First-principles data

crystal	symmetry	functional	result	experimental value
Sr₂CaYTe₄	P2/m, no. 10	r2SCAN+rVV10	compression modulus 45 GPa	-
BaCO₃ (barium carbonate)	C2/m, no. 12	r²SCAN	average volume per atom 16 Å³ per atom	BaCO3 (Pnma): volume 15.23 Å³/atom (298 K, diffraction)